Calculated properties

When triclinic Nb3VO10 (space group P1) is calculated with PBEsol, the average distance from Nb to the nearest atom is 1.746 Å.
We ran r²SCAN on rhombohedral ordered Sc0.4In0.4Al0.2N (space group R-3m) and found that its unit-cell parameter a is 3.178 Å, its lattice parameter c is 38.60 Å, its density is 6.147 g cm⁻³ and its average distance from each atom to its closest neighbor is 2.223 Å.
We ran PET-MAD-S 1.6 (machine-learned potential) on orthorhombic Au2NaAg5 (space group Cmmm) and found that its modulus of rigidity (Hill average) is 28.50 GPa, its Hill-averaged Young's modulus is 76.96 GPa, its maximum zone-centre phonon frequency ω_max of the modelled cell is 229.0 cm⁻¹, its Hill-averaged Poisson ratio is 0.350, its polycrystalline longitudinal elastic wave velocity v_l is 3.326 km/s and its transverse sound velocity v_t of the polycrystalline aggregate is 1.597 km/s.
When Ta4W2Ti3 (space group P-3m1) is calculated with WC, the computed electronic band gap is 0.00 eV.
When cubic Ca2AuAs (space group Fm-3m) is calculated with PBEsol, the lowest optical-branch frequency at the BZ center (negative for an imaginary mode) is 58.48 cm⁻¹.
We ran HSE06 on hexagonal RbBrF2 (space group P63/mmc) ((0001) in-plane biaxial strain of +2%) and found that its strain along the (0001) plane normal is -1.919 %.
Experiment gives PdSe2 (Pbca) at ambient pressure a volume of 21.20 Å³/atom (diffraction). When 1T-PdSe2 (at a pressure of 5 GPa) is calculated with rev-vdW-DF2, the atomic volume is 19.2 A^3/atom.
When tetragonal KSr3Zn2 (space group P4mm) is calculated with SevenNet-0 (machine-learned potential), the enthalpy of formation is -0.08 eV per atom.